First-principles data

Within r2SCAN+U, monoclinic lanthanum dititanate is found to have a volume of 13 Å³/atom. Experiment gives La2Ti2O7 (P21) a volume of 12.65 Å³/atom (diffraction). Within G0W0@r2SCAN, Tl2Mg2(SO4)3 (P213) (start: r²SCAN) is found to have a least direct gap by G0W0 from r2SCAN of 8.04 eV and an excess of the least direct gap over the band gap by G0W0 from r2SCAN of 0.07 eV. Within DFT (r2SCAN), WReB₄ (Pmma) is found to have a shear modulus of 277 GPa and a Young's modulus of 653 GPa. Y3Th6N8 (P-31m) was studied in DFT (r2SCAN), where its shear modulus equals 86 GPa and its Young's modulus equals 216 GPa. Within r2SCAN+rVV10, a Cs₂MnAl(CN)₆(2 1 0) slab (Fm3̄m) (spin polarization neglected) is found to have a surface energy of 0.9 J/m2. Within DFT (r2SCAN), LiHoMgWN₄ (Pc) is found to have a largest coupling of a longitudinal thickness vibration of 38.0 %, a largest longitudinal piezoelectric strain coefficient of 153.0 pC/N, a largest longitudinal piezoelectric stress coefficient of 2.52 C/m², a largest transverse coefficient e31,f of a clamped film of 3.81 C/m², a largest longitudinal piezoelectric voltage coefficient of 282.4 mV m/N and a largest harvesting figure e31,f²/ε of 59.2 GPa. Within hybrid DFT (HSE06), CaAs₂O₆ (P3̄1m) is found to have a calculated band gap of 5.7 eV. Within DFT (r2SCAN), YNiBeB (Cmcm) is found to have a density of 5.39 g/cm³, a cohesive energy of 5.03 eV/atom and a states at Fermi level of 0.48 per eV per atom. Within DFT (r2SCAN), Ti₃CN (C2/m) (spin-orbit: if heavy) is found to have a phonon-limited resistivity at 300 K along the best direction in r2SCAN, with any correction for spin-orbit coupling of 21.34 μΩ cm, a ratio of the highest to the lowest resistivity by direction in r2SCAN, with any correction for spin-orbit coupling of 2.44, a phonon-limited resistivity at 77 K by Ziman's formula of 1.67 μΩ cm, a rise of the phonon-limited resistivity with temperature at 300 K in r2SCAN, with any correction for spin-orbit coupling of 0.477 % per K, a Drude lifetime of the electrons at 300 K in r2SCAN, with any correction for spin-orbit coupling of 24.3 fs and a plasma energy in r2SCAN, with any correction for spin-orbit coupling of 2.53 eV. diboron trioxide (Imm2) was studied in DFT (r2SCAN), where its shear modulus equals 161 GPa and its Young's modulus equals 359 GPa. As measured, B2O3 (amorphous, glass) has a shear modulus of 6.7 GPa (ultrasonic) and a Young's modulus of 17.4 GPa (ultrasonic). Within r2SCAN with independent particles and HSE06's gap, at long wavelengths, ZnPtW₂S₈ (P4₂/mcm) is found to have a long-wave birefringence by independent particles of 0.379 and a long-wave refractive index by independent particles of 2.51. Within DFT-PBEsol, CaTiTa3V2Co2Ru4Sb7 (R3m) is found to have a bulk modulus of 133 GPa.